Simulation summary

As measured, unstrained AsGa (F-43m) has a volume of 22.59 Å³/atom (diffraction). Calculations on zinc blende AsGa (space group F-43m, #216) (-1% biaxial strain parallel to (110)) with PBEsol+D3 yield a volume of 22.4 Å3/atom.

Calculations on Sc2TaNbGe2 (space group P-4m2) with GGA-PBEsol (remark: doubtful: the cell is unstable against strain in DFT) yield an elastic tensor component C11 of 112.5 GPa, an elastic tensor component C12 of 180.2 GPa, an elastic tensor component C13 of 74.60 GPa, an elastic tensor component C33 of 248.7 GPa and an elastic tensor component C44 of 65.78 GPa.

With PET-MAD-S 1.6 (machine-learned potential), we obtain for rubidium silver selenide (RbAgSe) (space group P4/nmm, #129) an E_f of -0.79 eV/atom.

With r²SCANh, we obtain for francium gallium bismuth oxide (Fr2Ga2Bi2O) (space group C2/m, #12) a computed energy gap of 0.68 eV.

Calculations on Sc3CoAu2 (space group P4/mmm) with GGA-PBEsol yield a transverse acoustic velocity v_T in polycrystalline form of 2.130 km s⁻¹ and an elastic Debye temperature θ_D of 274.4 K.

Calculations on Cs2ZnPbCl6 (space group Fm-3m) with HSE yield an E_f of -1.60 eV/atom.

Calculations on AsCa5P7 (space group Cm, #8) with PET-OMAD-S+D3(BJ) (machine-learned potential) yield a G_VRH of 42.67 GPa, an E_Hill of 103.5 GPa, a highest zone-center phonon frequency of the computed cell of 476.6 1/cm, a ΔH_mix relative to Ca5P8 (C2/m) and Ca5As8 (C2/m) of -2.512 meV atom⁻¹, a ν (Hill average) of 0.213 and a longitudinal sound speed in the polycrystalline material of 6.260 km s⁻¹.

With r²SCAN, we obtain for calcium magnesium sulfide (CaMgS2) (space group Cmcm, #63) a computed energy gap of 3.37 eV.

Calculations on Al3As3GaSb (space group R3m, #160) with evGW0@PBEsol yield a computed energy gap of 1.10 eV.

With GGA-PBEsol, we obtain for bismuth scandium indium nitride (BiSc3In2N6) (space group P3m1, #156) a volume of 12.4 Å3/atom.

Calculations on Au2HgGeTe4 (space group I-42m) with AM05 yield a mean density of states in a window of roughly ±0.2 eV centred on E_F of 0.151 states/eV per atom.

With RPA@r²SCAN, we obtain for NOP (space group P3_2, #145) an energy per atom referenced to the I212121 structure of 21.39 meV atom⁻¹.